First-principles data

LDA run on NiLa2SiS6 in P4/mmm finished: density of states within about 0.2 eV of the Fermi level = 0.325 states/eV per atom
r²SCAN run on CdSeMoO6, two-dimensional crystal, both in-plane lattice constants changed by -1.5% finished: ionization energy = 8.90 eV
PBEsol run on Mg2PtZn in P4/mmm, on the lattice of Li2PtZn finished: density of states within about 0.2 eV of the Fermi level = 0.304 states/eV per atom
LDA run on Al4P2AsSb in Pmm2, +2% uniaxial strain along [010], other dimensions held finished: theoretical smallest direct gap = 0.557 eV
HSE06@PBE run on MoWS6 in P21 finished: theoretical smallest direct gap = 1.521 eV
r²SCAN run on CsCl-type AlRh finished: density of states within about 0.2 eV of the Fermi level = 0.242 states/eV per atom, mean Fermi velocity = 6.126 10⁵ m/s, melting point = 2671 K; vs experiment: melting point 2333 K (phase-diagram study by thermal analysis)
PBEsol+SOC run on Ru11Ta in R32 finished: theoretical band gap = 0.00 eV
LDA run on W5Ta3 in Pmmm (remark: without LO-TO splitting) finished: top optical phonon = 222 cm-1
r2SCAN+D3(BJ) run on Bi3SbSe6 in R-3m (remark: doubtful: it includes the strain energy of another functional's geometry) finished: energy of formation = -0.39 eV/atom
r²SCAN run on rhombohedral Cr2S3 finished: net moment = 0.00 μB/atom
PBE run on Sr2GeMnO6 in P-3m1, at 3 GPa (remark: not the ground state) finished: net moment = 0.30 μB/atom
PBE+U run on FeSbO4 in F222, (100)-plane biaxial strain: +2.4%, cell clamped out of plane finished: largest spin moment on one atom = 4.227 μB
LDA run on NbFeLiO4 in Imma, [100] axis strained uniaxially by +2.4% finished: volume = 10.8 Å³/atom
PBE+U run on Co2CuBa2O5 in Immm finished: lattice constant a = 3.632 Å, lattice constant b = 4.270 Å, lattice constant c = 18.32 Å
PBE run on La2LuAl3O9 in Cmmm finished: volume = 10.7 Å³/atom
WC run on rutile VO2 in P42/mnm, antiferromagnetic order between adjacent (001) planes finished: density of states within about 0.4 eV of the Fermi level = 0.759 states/eV per atom, largest spin moment on one atom = 0.001 μB, energy relative to the ferromagnetic start = 76.23 meV per V atom
PBE run on rock-salt CaS in Fm-3m finished: theoretical band gap = 2.73 eV; vs experiment: band gap 4.41 eV
PBE run on half-Heusler SnNiTi, +1.5% (001) biaxial strain finished: volume = 17.9 Å³/atom; vs experiment: unstrained SnNiTi (F-43m): volume 17.47 Å³/atom (diffraction)
PBE run on SnGeTe2 in P4/mmm, +2% biaxial strain in the (100) plane finished: energy relative to the unstrained cell = 7.055 meV/atom, mean in-plane stress, positive in tension = 1.755 GPa
MACE-MPA-0 (machine-learned potential) run on Ir3Pt in P2/m finished: volume = 15.2 Å³/atom
r²SCAN run on SnGe4C in P3m1 finished: density of states within about 0.2 eV of the Fermi level = 0.131 states/eV per atom
LDA run on GaInSe2 in P3m1 finished: energy of formation = -0.52 eV/atom
revPBE+D3(BJ) run on SnInLi in P63/mmc (remark: doubtful: it includes the strain energy of another functional's geometry) finished: energy of formation = -0.19 eV/atom
GFN1-xTB (tight binding) run on Pd in Fm-3m finished: longitudinal speed of sound in a polycrystal = 3.869 km/s, transverse speed of sound in a polycrystal = 1.077 km/s, elastic Debye temperature = 145.7 K; vs experiment: longitudinal speed of sound 4540 m/s (fcc, 293 K), transverse speed of sound 1900 m/s, or 1.9 km/s (fcc), Debye temperature 275 K (fcc, 298 K, calorimetric)